| Compound | Symmetry | System | Method | Remark | Result | observed |
|---|---|---|---|---|---|---|
| Pd₂P(111) slab | Fm3̄m | d_slab = 19.6 Å | DFT-PBEsol | - | surface energy 0.91 J/m² | - |
| SrMg₁₁Ni | C2/m | neutral vacancy on the Mg sublattice (VMg) (next to 12 Mg, 1 Ni and 1 Sr), 52 atoms per supercell, pure elements as reference | DFT (r2SCAN) | - | formation energy 0.99 eV | - |
| post-perovskite magnesium metagermanate | - | P at the Mg position (PMg), on 1 of 6 sublattice sites | DFT-PBEsol | - | substitution energy 5.05 eV | - |
| Cs₂RuCl₆ (cesium hexachlororuthenate(IV)) | Fm3̄m | Rb at the Cs position (RbCs), on 1 of 8 sublattice sites | DFT-PBEsol | - | theoretical widest gap near the Fermi level 1.274 eV; theoretical gap between filled and empty levels 0.000 eV | - |
| Mg2GeO4 | Fd-3m | Ag substituting for Mg, 1 in 16 | DFT (LDA) | doubtful: it includes the strain energy of another functional's geometry | substitution energy 7.06 eV | - |
| Sc₆Zn₅Sn | - | slab cut parallel to the (010) plane, approx. thickness: 7 Å, orientation: {110} (parent cubic basis), substitution: Zr for outermost Sc | DFT-PBEsol | - | work function 3.92 eV | - |
| MgZn3O4 | Cc | Ga substituting for Zn (site 3 of 3), 1 in 12 | DFT (LDA) | - | theoretical widest gap near the Fermi level 1.092 eV; theoretical gap between filled and empty levels 0.000 eV | MgZn3O4 (alloy, P63mc): band gap 3.83 eV (film, optical absorption) |
| cubic perovskite BaNbO3 | Pm-3m | Ge substituting for Nb, 1 in 8 | rVV10 | doubtful: it includes the strain energy of another functional's geometry | substitution energy 4.11 eV | - |
| Sn₃SeTe₂(112̄0) slab | P3̄m1 | d_slab = 6.5 Å | hybrid DFT (HSE06) | - | theoretical band gap 0.00 eV | - |
| CaPdAgZn | R3m | (11-20) surface, 8.8 Å film | DFT (LDA) | - | theoretical band gap 0.00 eV | - |
| HgSnSe(112̄0) slab | P3m1 | d_slab = 6.2 Å | DFT-PBEsol | - | electron affinity 3.95 eV | - |
| trirutile Ta₂VO₆ | - | Ga at the vanadium position (Ga_{V}), on 1 of 4 sublattice sites | hybrid DFT (HSE06) | not the ground state; doubtful: the moment doesn't fit the electron count, so bands are partly filled on this k-mesh | theoretical widest gap near the Fermi level 1.020 eV; theoretical gap between filled and empty levels 0.000 eV; net spin moment of the cell 9 μB; largest spin moment on one atom 2.540 μB | - |